Simulation summary

According to HSE06, SrCa₂PdAl₃Ge₂ [#38] has a formation energy of -0.64 eV/atom.

At the r2SCAN+SOC level, LaPd₂Au [#51] (remark: doubtful: it includes the strain energy of another functional's geometry) shows a formation energy of -0.80 eV/atom.

At the SOGGA level, Ti₃WNi₂ [#123] (remark: doubtful: it includes the strain energy of another functional's geometry) shows a formation energy of -0.24 eV/atom.

According to r²SCAN, Cr₅Mn [#12] (remark: doubtful: it includes the strain energy of another functional's geometry) has a formation energy of 0.32 eV/atom.

At the rVV10 level, Hf₂ZrS₄Se₂ [#5] shows a formation energy of -1.56 eV/atom.

At the r2SCAN+D3(BJ)-ATM level, Sr₂SnO₄ [#138] shows a formation energy of -2.70 eV/atom.

At the MACE-MPA-0 (machine-learned potential) level, Hf₃Zn₃N [#227] shows a formation energy of -0.74 eV/atom.

At the HSE06 level, MgLiCuSiSTe₃ [#1] shows a formation energy of -0.67 eV/atom.

At the r²SCAN level, NbWO₅ [#129] shows a formation energy of -2.49 eV/atom.

At the r²SCAN level, Al₅GaS₆ [#8] (remark: doubtful: it includes the strain energy of another functional's geometry) shows a formation energy of -0.96 eV/atom.

According to SOGGA11, Ba3Sr3ZrO8 [C2/m] has a formation energy of -2.38 eV/atom.

According to r²SCAN, Zr₃Ti₃N [#1] has a formation energy of -0.57 eV/atom.

According to MACE-MPA-0 (machine-learned potential), KAgReCl₆ [#149] has a formation energy of -1.03 eV/atom.

According to LDA, HfZr2Ru3Co3Al3 [Imm2] (remark: doubtful: it includes the strain energy of another functional's geometry) has a formation energy of -0.66 eV/atom.

According to r²SCAN, LaHf₂Ir₂ [#139] has a formation energy of -0.90 eV/atom.

According to vdW-DF2, Hf₃Zn₂ [#123] (remark: doubtful: it includes the strain energy of another functional's geometry) has a formation energy of -0.07 eV/atom.

At the MS0 level, Ba₂SiGeTe₆ [#1] shows a formation energy of -0.78 eV/atom.

According to HSE06, Li₂TlAsS₄ [#121] has a formation energy of -0.71 eV/atom.

According to PET-OMat-S (machine-learned potential), Ga₄Al₂P₃Sb₂As [#146] has a formation energy of -0.31 eV/atom.

According to LDA, LiHTe [#26] has a formation energy of -0.47 eV/atom.

According to rVV10, a freestanding sheet of NbSe₂IBr [#2] (layer count 1) has a formation energy of -0.73 eV/atom.

At the r2SCAN+D3(BJ) level, Sb₆Se₆TeS₂ [#8] shows a formation energy of -0.26 eV/atom.

Measurements on ZrTe2 (P-3m1) find a formation enthalpy of -294.1 kJ/mol, or -1.016 eV/atom (powder, 298.15 K, fluorine combustion calorimetry). According to r²SCAN, ZrTe₂ [#12] has a formation energy of -0.96 eV/atom.

At the LDA level, HfMn₂O₃ [#190] (remark: doubtful: it includes the strain energy of another functional's geometry) shows a formation energy of -1.96 eV/atom.

At the HSE06 level, Cu10Sn3 [P63/m] (remark: doubtful: it includes the strain energy of another functional's geometry) shows a formation energy of -0.05 eV/atom.

At the PBEsol level, Ti₂WGe₂ [#127] shows a formation energy of -0.55 eV/atom.

According to LDA, Mg₄NiCu [#124] (remark: doubtful: it includes the strain energy of another functional's geometry) has a formation energy of -0.13 eV/atom.

In experiments on Ti2N (P42/mnm), the formation enthalpy is -397.4 kJ/mol (handbook value quoted as experimental). According to BEEF-vdW, Ti₂N [#162] (remark: doubtful: it includes the strain energy of another functional's geometry) has a formation energy of -1.20 eV/atom.

At the TPSS level, KCl2 [C2/m] (remark: doubtful: it includes the strain energy of another functional's geometry) shows a formation energy of -1.35 eV/atom.

At the PBEsol level, YCu₂O₄ [#88] shows a formation energy of -1.77 eV/atom.

At the LDA level, SrZnSb2 [I4/mmm] (remark: doubtful: it includes the strain energy of another functional's geometry) shows a formation energy of -0.57 eV/atom.

At the PBEsol level, Hf₄Si₃Ge [#221] shows a formation energy of -0.61 eV/atom.